Simulation summary

Within PET-OMat-S (machine-learned potential), HfTaSi2 (space group #123) is found to have a shear modulus (Hill average) of 47.11 GPa, a Young's modulus (Hill average) of 126.7 GPa, an elastic constant C11 of 198.2 GPa, an elastic constant C12 of 165.7 GPa, an elastic constant C13 of 41.07 GPa and an elastic constant C33 of 335.0 GPa.

RuCoNiAl3 (space group #99) (using the RuIrNiAl3 cell parameters) was studied in SCAN, where its density of states within about 0.2 eV of the Fermi level equals 0.387 states/eV per atom, its spin polarisation near the Fermi level equals -1.74 % and its largest spin moment on one atom equals 0.799 μB.

La2NP (space group #166) (biaxially strained by +1% in the (0001) plane) was studied in PW91 (remark: doubtful), where its density of states within about 0.2 eV of the Fermi level equals 0.105 states/eV per atom.

hexagonal MoP (-2.4% axial strain in the [0001] direction) was studied in DFT (PBEsol) (remark: without LO-TO splitting), where its highest zone-center phonon frequency equals 424 cm⁻¹. When unstrained MoP (P-6m2) is measured, the highest zone-centre phonon is 409 cm⁻¹ (single crystal, Raman at room temperature).

ZnRh (space group #221) was studied in DFT (PBEsol), where its bulk modulus equals 201 GPa.

Within DFT (r2SCAN), Cd4Fe6O13 (space group Fmm2) is found to have a theoretical gap between filled and empty bands at the mesh's k-points, which can be wider than the band gap (0 if under 0.1 eV) of 1.54 eV.

VWO5 (space group #107) was studied in PET-OMat-S (machine-learned potential), where its volume equals 17.5 Å³ per atom.

Within DFT (PBEsol), ZnSiN2 (space group #166) (+1.8% [0001]/[11-20] shear strain) is found to have an energy relative to the unstrained cell of 0.564 meV/atom and a shear stress of 1.168 GPa.

Within DFT (LDA), fcc Co (spin-polarized, FM) is found to have a volume of 10.0 Å³ per atom. Experiment gives Co (Fm-3m) a volume of 11.17 Å³/atom (diffraction).

KAuS (space group #63) (-2.4% axial strain in the [001] direction) was studied in AM05, where its hole mass (harmonic mean over directions) equals 0.880 m_e.

HgCdSe2 (space group #156) was studied in hybrid DFT (HSE06), where its theoretical smallest direct gap equals 0.615 eV.

Within DFT (PBE), Ca2FeI6 (space group #225) is found to have a theoretical band gap of 0.00 eV.

Within MACE-MPA-0 (machine-learned potential), NbVN2 (space group #51) is found to have an energy relative to the P-6m2 order of 38.10 meV/atom.

Within DFT (r2SCAN), Mg2SSe (space group #123) (+0.75% axial strain in the [110] direction) is found to have a volume of 19.0 Å³ per atom.

Within WC, Ru7Si4 (space group #187) is found to have a volume of 14.1 Å³ per atom.

A two-dimensional (2D) nanosheet of La2GeBr2 (+1.6% in-plane biaxial strain) was studied in HSE06@PBE, where its theoretical band gap equals 0.90 eV.

Within MACE-MPA-0 (machine-learned potential), YLuAl2O6 (space group #121) is found to have a formation energy of -3.42 eV per atom.

Pb4SSe3 (space group #123) (-3% axial strain in the [001] direction) was studied in DFT (r2SCAN) (remark: without LO-TO splitting), where its highest zone-center phonon frequency equals 204 cm⁻¹.

bridgmanite (MgSiO3) (space group #62) was studied in DFT (PBEsol), where its energy relative to the C2/m structure equals -55.05 meV/atom.

Within DFT (PBEsol), LaYAl2O6 (space group #123) is found to have a volume of 10.3 Å³ per atom.

Within CHGNet 0.3.0 (machine-learned potential), Ti2Sn3O10 (space group #65) (+3% [001]/[010] shear strain) is found to have an energy relative to the unstrained cell of 1.879 meV/atom and a shear stress of 1.724 GPa.

Within HSE06+D3(BJ)-ATM, 3R-InSe (+1.6% axial strain in the [11-20] direction) is found to have a theoretical smallest direct gap of 0.890 eV. In experiments on unstrained InSe (rhombohedral, R3m), the smallest direct gap is 1.35 eV.

Within DFT (r2SCAN), MgZnGe2O6 (space group #8) (remark: doubtful) is found to have a hole mass (harmonic mean over directions) of 4.463 m_e.

Within PET-OMAD-S (machine-learned potential), InGa2PBi2 (space group #119) (biaxially strained by +1.5% in the (001) plane) is found to have an energy relative to the unstrained cell of 2.128 meV/atom and a mean in-plane stress, positive in tension of 0.768 GPa.

LiAg3 (space group #139) was studied in SCAN, where its density of states within about 0.2 eV of the Fermi level equals 0.277 states/eV per atom and its mean Fermi velocity equals 11.28 10⁵ m/s.

LuTaO4 (space group #115) was studied in LAK, where its volume equals 11.3 Å³ per atom. As measured, LuTaO4 (P2/c) has a volume of 11.92 Å³/atom (diffraction).

GeSiO4 (space group #82) was studied in DFT (PBE), where its shear modulus (Hill average) equals 24.46 GPa, its Young's modulus (Hill average) equals 57.05 GPa, its elastic constant C11 equals 70.96 GPa, its elastic constant C12 equals -15.20 GPa and its elastic constant C13 equals 22.33 GPa.

A two-dimensional (2D) nanosheet of GaN was studied in HSE06@PBE, where its theoretical band gap equals 3.59 eV.

Within rSCAN, CuInCr4S8 (space group #216) is found to have a net magnetic moment of 0.86 μB per atom.

Within DFT (r2SCAN), RuNiGa2 (space group #123) (+1.5% [100]/[001] shear strain) (remark: doubtful: it includes the strain energy of another functional's geometry) is found to have an energy relative to the unstrained cell of 1.015 meV/atom.

MgBeZn2S4 (space group #160) (-1.2% axial strain in the [1-100] direction) was studied in PET-MAD-S 1.6 (machine-learned potential), where its volume equals 18.9 Å³ per atom.

Pb3Se2Te (space group #71) (uniaxially strained by -2.4% along [010], zero transverse strain) was studied in PET-OMat-S (machine-learned potential), where its energy relative to the unstrained cell equals 6.290 meV/atom and its uniaxial stress, positive in tension equals -2.786 GPa.